Within DFT-PBEsol, CaCd2P2 (space group #164) (biaxially strained by +2.4% in the (0001) plane) is found to have a V/N of 22 A^3/atom. In experiments on unstrained CaCd2P2 (P-3m1), the volume is 22.28 Å³/atom (diffraction). Within DFT-PBEsol, galena (lead sulfide) is found to have a V/N of 26 A^3/atom. As measured, it has a volume of 25.91 Å³/atom (150 K, diffraction). Within DFT-PBEsol, In2GaP2As (space group #119) is found to have a V/N of 24 A^3/atom. Within DFT-PBEsol, B4SbP3 (space group #215) is found to have a V/N of 13 A^3/atom. Within PW91, rhodium aluminide (RhAl) (space group #194) is found to have a V/N of 14 A^3/atom. Within DFT-PBE, Hf2Pd (space group I4/mmm) is found to have a V/N of 20 A^3/atom. As measured, it has a volume of 19.48 Å³/atom (diffraction). HfNbTiN3 (space group #107) was studied in DFT (r2SCAN), where its V/N equals 11 A^3/atom. B2 PdCu (pressurized to 5 GPa) was studied in DFT (r2SCAN), where its V/N equals 13 A^3/atom. Experiment gives PdCu (Pm-3m) at ambient pressure a volume of 13.34 Å³/atom (diffraction). rock-salt scandium nitride was studied in SevenNet-l3i5 (machine-learned potential), where its V/N equals 11 A^3/atom. When ScN (Fm-3m) is measured, the volume is 11.46 Å³/atom (diffraction). Within DFT-PBEsol, PdRh3 (space group #221) is found to have a V/N of 14 A^3/atom. face-centered cubic platinum (uniaxially strained by -1.6% along [110]) was studied in DFT (r2SCAN), where its V/N equals 15 A^3/atom. When unstrained Pt (Fm-3m) is measured, the volume is 15.09 Å³/atom (diffraction). Within DFT (r2SCAN), A15 trimolybdenum silicide is found to have a V/N of 15 A^3/atom. Experimentally, Mo3Si (Pm-3n) has a volume of 14.61 Å³/atom (diffraction). α-germanium telluride (biaxially strained by +2% in the (0001) plane) was studied in DFT-PBEsol, where its V/N equals 27 A^3/atom. As measured, unstrained GeTe (Fm-3m) has a volume of 27.16 Å³/atom (diffraction). AlBN2 (space group R3m) was studied in DFT (LDA), where its V/N equals 8 A^3/atom. Within DFT (r2SCAN), γ-titanium aluminide (space group #123) (pressurized to 20 GPa) is found to have a V/N of 14 A^3/atom. ScAl3N4 (space group #156) was studied in DFT-PBE, where its V/N equals 12 A^3/atom. Within DFT-PBEsol, PtRu2 (space group #164) is found to have a V/N of 14 A^3/atom. Within DFT (r2SCAN), AuAg2Sn (space group #187) is found to have a V/N of 20 A^3/atom. Within PET-OMat-S (machine-learned potential), TaAl (space group #123) is found to have a V/N of 17 A^3/atom. In3GaSb4 (space group #215) was studied in DFT-PBEsol, where its V/N equals 33 A^3/atom. LaIrSi3 (space group I4mm) (-2% biaxial strain in the (001) plane) was studied in DFT-PBEsol, where its V/N equals 17 A^3/atom. In experiments on unstrained LaIrSi3 (I4mm), the volume is 17.99 Å³/atom (diffraction). GaAl2P2Sb (space group #156) (uniaxially strained by +2% along [0001]) was studied in DFT-PBEsol, where its V/N equals 23 A^3/atom. Within DFT-PBEsol, GaAlPSb (space group #25) is found to have a V/N of 24 A^3/atom. HgGaO2 (space group #194) was studied in DFT-PBEsol, where its V/N equals 13 A^3/atom. Within DFT (LDA), rock-salt zirconium carbide is found to have a V/N of 13 A^3/atom. In the lab, it shows a volume of 12.98 Å³/atom (298 K, diffraction). Within PBEsol+D3(BJ), Al3Sb2As (space group #119) is found to have a V/N of 26 A^3/atom. wurtzite silicon carbide (biaxially strained by +1.5% in the (0001) plane) was studied in PET-MAD-S 1.6 (machine-learned potential), where its V/N equals 11 A^3/atom. As measured, unstrained SiC (P63mc) has a volume of 10.34 Å³/atom (diffraction). Within DFT-PBEsol, ScAuGe (space group #186) (pressurized to 10 GPa) is found to have a V/N of 17 A^3/atom. In the lab, ScAuGe (P63mc) at ambient pressure shows a volume of 18.34 Å³/atom (diffraction). Within PET-OMAD-S (machine-learned potential), Ni3RhAl4 (space group Im-3m) is found to have a V/N of 12 A^3/atom. Within DFT-PBEsol, HfTiN2 (space group #123) (superlattice period 1 + 1) is found to have a V/N of 10 A^3/atom. Within DFT (r2SCAN), Ta (space group Im-3m) (at 3 GPa) is found to have a V/N of 18 A^3/atom. Experimentally, Ta (Im-3m) at ambient pressure has a volume of 18.06 Å³/atom (diffraction). Within PET-OMat-S (machine-learned potential), HfTaC2 (space group #123) (superlattice period 1 + 1) is found to have a V/N of 12 A^3/atom.